- rhombohedral antimony selenide: MACE-MPA-0+D3(BJ) (machine-learned potential) mean atomic volume 26.1 A^3/atom; vs experiment: Sb2Se3 (Pnma): volume = 26.92 Å³/atom (diffraction)